DFT results

We ran HISS on trigonal NiAg3In2 (P-3m1) and found that its mean atomic volume is 17 A^3/atom. When W3Ta8Mo (Immm) (at 8 GPa) is calculated with r2SCAN+SOC, the mean atomic volume is 17 A^3/atom. We ran BLYP on CdPtSn2O6 (Cmmm) (-1.5% uniaxial strain along [001]) and found that its mean atomic volume is 14 A^3/atom. We ran r2SCAN+D4 on monoclinic Ag2Tl (Cm) and found that its mean atomic volume is 21 A^3/atom. When trigonal Pb2CdSe2Te (P3m1) is calculated with CAM-B3LYP, the mean atomic volume is 30 A^3/atom. In the lab, unstrained ScN (Fm-3m) shows a volume of 11.39 Å³/atom (diffraction). When rock-salt scandium(III) nitride (Fm-3m) (biaxial ε∥ = -1.5%, (110) plane) is calculated with PBEsol, the mean atomic volume is 11 A^3/atom. When tetragonal SrNb2Cu2 (I4/mmm) is calculated with HISS, the mean atomic volume is 20 A^3/atom. We ran SevenNet-l3i5 (machine-learned potential) on TiNb5 (Cmmm) (remark: doubtful: it relaxed to a cell whose proportions differ from the given one's by over 8%) and found that its mean atomic volume is 18 A^3/atom. We ran PBEsol on rhombohedral MgGeTe2 (R-3m) and found that its mean atomic volume is 26 A^3/atom. In experiments on WP2 (Cmc21), the volume is 14.64 Å³/atom (diffraction). When WP2 (Cmc21) is calculated with HSEsol+SOC, the mean atomic volume is 14 A^3/atom. When cubic ZrIrLiAl (F-43m) is calculated with LDA, the mean atomic volume is 15 A^3/atom. When NaMgAsO4 (I-4) (at 5 GPa) is calculated with MACE-MPA-0 (machine-learned potential), the mean atomic volume is 14 A^3/atom. We ran PET-MAD-S 1.6 (machine-learned potential) on tetragonal LaScGa2 (P4/mmm) and found that its mean atomic volume is 22 A^3/atom. When tetragonal Sc3InN4 (I4/mmm) (under uniaxial strain of +1% in the [001] direction) is calculated with PBEsol, the mean atomic volume is 12 A^3/atom. When tetragonal Ca2AuPd (P4/mmm) is calculated with OFR2, the mean atomic volume is 22 A^3/atom. When unstrained Rb2SnCl6 (Fm-3m) is measured, the volume is 28.94 Å³/atom (diffraction). We ran r2SCAN+D3(BJ) on vacancy-ordered double perovskite Rb2SnCl6 (Fm-3m) (+2% uniaxial strain along [001]) and found that its mean atomic volume is 28 A^3/atom. When monoclinic Na2BiInTe4 (P2/m) is calculated with MS1, the mean atomic volume is 32 A^3/atom. When orthorhombic TaV2Ir3Rh3Zn3 (Imm2) is calculated with PBEsol, the mean atomic volume is 14 A^3/atom. We ran PBEsol on kesterite copper cadmium germanium selenide (I-4) and found that its mean atomic volume is 23 A^3/atom. As measured, PtGe2 (Pnnm) has a volume of 17.39 Å³/atom (diffraction). We ran r2SCAN on PtGe2 (Pnnm) and found that its mean atomic volume is 18 A^3/atom. We ran HSE06 on orthorhombic CaAg2SiS4 (I222) and found that its mean atomic volume is 22 A^3/atom. Experiment gives unstrained FeGe (P213) a volume of 12.89 Å³/atom (diffraction). We ran MACE-MPA-0 (machine-learned potential) on hexagonal iron monogermanide (biaxial ε∥ = +3%, (10-10) plane) and found that its mean atomic volume is 15 A^3/atom. We ran HSE06 on Ca2PtAu (Fm-3m) and found that its mean atomic volume is 23 A^3/atom. When cubic Ti3Si (Pm-3m) is calculated with AM05, the mean atomic volume is 15 A^3/atom. When orthorhombic InGa4Sb3P2 (Imm2) is calculated with HSE06, the mean atomic volume is 26 A^3/atom. We ran r2SCAN on tetragonal Zr2Ni2GaSb (I-42d) and found that its mean atomic volume is 18 A^3/atom. We ran HISS+SOC on monoclinic InGa3Al2P6 (Cm) and found that its mean atomic volume is 21 A^3/atom. When triclinic Sc4La3GaO12 (P-1) is calculated with PBEsol, the mean atomic volume is 14 A^3/atom. When orthorhombic ZnAlAsO (Pca21) is calculated with r2SCAN, the mean atomic volume is 16 A^3/atom. When trigonal Ta2W3Mo4 (P-3m1) is calculated with BEEF-vdW, the mean atomic volume is 16 A^3/atom. When AlN (P63mc) is measured, the volume is 10.43 Å³/atom (diffraction). When AlN (P63/mmc) is calculated with LDA, the mean atomic volume is 8 A^3/atom. We ran r2SCAN on rhombohedral Zr3C2 (R3m) and found that its mean atomic volume is 16 A^3/atom.